{"formula": "SrAs", "sg": "Pbca", "xc": "r2SCAN+rVV10", "EFG tensor eigenvalue Vzz for Sr [×10²¹ V/m²]": 5.07, "strontium electric field gradient (EFG) asymmetry parameter": 0.09, "magnitude of the Sr quadrupole coupling constant [MHz]": 37.4, "highest ν_NQR(Sr) [MHz]": 6.22, "EFG tensor eigenvalue Vzz for As [×10²¹ V/m²]": 29.0, "arsenic electric field gradient (EFG) asymmetry parameter": 0.05}
{"formula": "MnGa2Br4Cl4", "sg": "C2/m", "xc": "r2SCAN+U+rVV10", "electron occupation of the 3d subshell per manganese atom": 5.2, "barycentre of the filled part of the Mn 3d band referenced to the valence band edge Ev [eV]": -2.89, "electron occupation of the 4s subshell per gallium atom": 0.9, "barycentre of the filled part of the Ga 4s band referenced to the valence band edge Ev [eV]": -7.63, "electron occupation of the 4p subshell per gallium atom": 1.6, "electron occupation of the 4p subshell per bromine atom": 5.3}
{"formula": "Pd3PtAu", "sg": "P21/c", "xc": "r2SCAN meta-GGA", "total magnetic moment per atom [Bohr magnetons per atom]": 0.3}
{"formula": "C11H10N2O", "sg": "Cc", "xc": "r2SCAN+rVV10 shifted to the HSE06 gap", "refractive index at 589 nm at 23° to the c axis": 1.59, "real part of the refractive index for E ∥ b at 589 nm": 1.92, "RI at 589 nm (vibration direction 10° from a)": 1.95}
{"formula": "Cs2PbO2", "sg": "P-1", "xc": "r2SCAN+rVV10", "second-order elastic constant C45 [GPa]": 0.6, "second-order elastic constant C46 [GPa]": 0.8, "second-order elastic constant C56 [GPa]": 0.3}
{"formula": "La6CoPdPt2", "sg": "R3", "xc": "r2SCAN meta-GGA", "EFG tensor eigenvalue Vzz for Co [×10²¹ V/m²]": -2.51, "cobalt electric field gradient (EFG) asymmetry parameter": 0.00, "magnitude of the Co quadrupole coupling constant [MHz]": 25.5, "highest ν_NQR(Co) [MHz]": 5.47, "EFG tensor eigenvalue Vzz for Pd [×10²¹ V/m²]": -6.56, "palladium electric field gradient (EFG) asymmetry parameter": 0.00}
{"formula": "Fe3Rh12Ga", "sg": "P4/mmm", "xc": "r2SCAN meta-GGA", "Ga magnetic moment [Bohr magnetons]": -0.03}
{"formula": "Hf2Ir2Au", "sg": "P4/mbm", "case": "Mössbauer hyperfine parameters of 193Ir", "xc": "r2SCAN meta-GGA", "Ir isomer shift relative to Ir metal [mm/s]": 1.46}
{"formula": "C18H13Cl2NO2", "sg": "P-1", "xc": "r2SCAN+rVV10", "energy separation between the two highest valence bands [eV]": 0.03}
{"formula": "ordered Cd0.5Zn0.5Se", "sg": "P-4m2", "xc": "r2SCAN+rVV10", "second-order elastic constant C11 [GPa]": 93.4, "second-order elastic constant C12 [GPa]": 33.3, "second-order elastic constant C13 [GPa]": 52.6, "second-order elastic constant C33 [GPa]": 80.0, "second-order elastic constant C44 [GPa]": 28.0, "second-order elastic constant C66 [GPa]": 11.7}
{"formula": "Ti2Co2Ag", "sg": "P4/mbm", "xc": "r2SCAN meta-GGA", "σ_abs/V for a small spherical nanoparticle in water at λ = 400–700 nm [μm²/μm³]": 10, "σ_abs/V for a small spherical nanoparticle in water at λ = 700–1350 nm [μm²/μm³]": 4.7}
{"formula": "ThIr2Ge2", "sg": "P4/nmm", "xc": "r2SCAN meta-GGA", "interband ε2 at 3 eV": 14, "interband ε2 at 5 eV": 13}
{"formula": "NbCoIr2", "sg": "Amm2", "xc": "r2SCAN meta-GGA", "magnitude of the spin contribution to the cobalt magnetic moment in the presence of SOC [Bohr magnetons]": 1.51}
{"formula": "CsCo(SO4)2", "sg": "P-1", "xc": "r2SCAN+U", "hole band mass in a direction inclined at 14° to [100] [m0]": 5.2, "hole effective mass at 7° from the c* axis [m0]": 13, "mh* (13° from b*) [m0]": 23}
{"formula": "TaVW6", "sg": "P4/mmm", "xc": "r2SCAN meta-GGA", "density of states at the Fermi level with spin-orbit coupling [per eV per atom]": 0.36, "atomisation energy per atom including spin-orbit effects [eV per atom]": 7.30}
{"formula": "C12H8Ag3N3O7", "sg": "P-1", "xc": "r2SCAN+rVV10", "energy above hull (E_hull) [meV atom⁻¹]": 361, "cohesive energy per atom [eV per atom]": 4.95, "ρ [g/cm3]": 2.92}
{"formula": "Ba8PtSi2O14", "sg": "C2/m", "xc": "r2SCAN meta-GGA", "electron occupation of the 5p subshell per barium atom": 5.9, "barycentre of the filled part of the Ba 5p band referenced to the valence band edge Ev [eV]": -11.61, "electron occupation of the 5d subshell per platinum atom": 7.7, "barycentre of the filled part of the Pt 5d band referenced to the valence band edge Ev [eV]": -3.32, "electron occupation of the 3p subshell per silicon atom": 0.9, "barycentre of the filled part of the Si 3p band referenced to the valence band edge Ev [eV]": -4.56}
{"formula": "AgHgSBr", "sg": "Pmma", "xc": "r2SCAN+rVV10", "electron occupation of the 4p subshell per bromine atom": 5.7, "barycentre of the filled part of the Br 4p band referenced to the valence band edge Ev [eV]": -1.98}
{"formula": "C12H20F2GeN2O2", "sg": "C2/c", "xc": "r2SCAN+rVV10 shifted to the HSE06 gap", "RI (589 nm, ⊥ bc plane)": 1.59, "real part of the refractive index for E ∥ b at 589 nm": 1.63, "refractive index at 589 nm for light polarized along c": 1.72}
{"formula": "C13H8Cl2O", "sg": "C2/c", "xc": "r2SCAN+rVV10", "pressure coefficient of the band gap dE_g/dP [meV/GPa]": -137, "computed volume deformation potential of the band gap aV [eV]": 1.69, "computed volume deformation potential of the minimum direct band gap [eV]": 1.72, "bulk modulus of elasticity [GPa]": 12.3}
{"formula": "BaLaAu2Sn2", "sg": "P-3m1", "xc": "r2SCAN meta-GGA", "ħω_p [eV]": 2.55, "root mean square (RMS) electron velocity on the Fermi surface [×10⁵ m/s]": 4.16, "resistivity–mean free path product (ρλ) [×10⁻¹⁶ Ω m²]": 35.5, "minimum unscreened plasma frequency [eV]": 2.15, "highest plasma frequency ωp in any direction [eV]": 2.72, "ρ0λ along the best axis [×10⁻¹⁶ Ω m²]": 33.0}
{"formula": "Ti5Ga2As2", "sg": "Cmce", "xc": "r2SCAN meta-GGA", "Ti 3d partial density of states at the Fermi level per eV per Ti atom": 0.97, "Ga 4s partial density of states at the Fermi level per eV per Ga atom": 0.008, "Ga 4p partial density of states at the Fermi level per eV per Ga atom": 0.10, "As 4s partial density of states at the Fermi level per eV per As atom": 0.006, "As 4p partial density of states at the Fermi level per eV per As atom": 0.074}
{"formula": "Ba2Al2Ge3", "sg": "C2/m", "xc": "r2SCAN meta-GGA", "σ_abs/V for a small spherical nanoparticle in water at λ = 400–700 nm [μm²/μm³]": 10, "σ_abs/V for a small spherical nanoparticle in water at λ = 700–1350 nm [μm²/μm³]": 4.2}
{"formula": "ScZr5Ru4", "sg": "P4/mmm", "xc": "r2SCAN meta-GGA", "average Bader charge of Sc [e]": 0.94, "average Bader charge of Zr [e]": 1.12, "average Bader charge of Ru [e]": -1.64}
{"formula": "C2H6MnO6", "sg": "P21/c", "xc": "r2SCAN+U+rVV10", "second-order elastic constant C44 [GPa]": 13.8, "second-order elastic constant C55 [GPa]": 12.5, "second-order elastic constant C66 [GPa]": 14.0, "second-order elastic constant C15 [GPa]": -7.2, "second-order elastic constant C25 [GPa]": -3.0, "second-order elastic constant C35 [GPa]": 0.1}
{"formula": "MoSCl", "sg": "F-43m", "xc": "r2SCAN meta-GGA", "V/N [Å³ per atom]": 19}
{"formula": "HfRuAl", "sg": "P-62m", "xc": "r2SCAN meta-GGA", "density of states at the Fermi level with spin-orbit coupling [per eV per atom]": 0.64, "atomisation energy per atom including spin-orbit effects [eV per atom]": 5.91}
{"formula": "K5Nb(CN)8", "sg": "I-4", "xc": "r2SCAN+SOC", "hole-band spin splitting [meV]": 0.00, "spin splitting ΔCB [meV]": 0.00}
{"formula": "Y2Rh3Pt", "sg": "R-3m", "xc": "r2SCAN meta-GGA", "interband ε2 at 0.5 eV": 75, "interband ε2 at 0.75 eV": 58, "interband ε2 at 1 eV": 54, "interband ε2 at 1.25 eV": 44, "interband ε2 at 1.5 eV": 39, "interband ε2 at 2 eV": 26}
{"formula": "monoclinic lutetium oxide", "sg": "C2/m", "xc": "r2SCAN meta-GGA", "V/N [Å³ per atom]": 13, "experiment": "Lu2O3 (I213): volume 13.94 Å³/atom (diffraction)"}
{"formula": "Nb6AlSn", "sg": "Amm2", "xc": "r2SCAN meta-GGA", "wavelength at the reflectance minimum [nm]": 470, "R at the reflectance dip [%]": 51}
{"formula": "SmMgTl", "sg": "P-62m", "xc": "r2SCAN meta-GGA", "Sm 5d partial density of states at the Fermi level per eV per Sm atom": 0.21, "Tl 6s partial density of states at the Fermi level per eV per Tl atom": 0.001, "Tl 6p partial density of states at the Fermi level per eV per Tl atom": 0.064}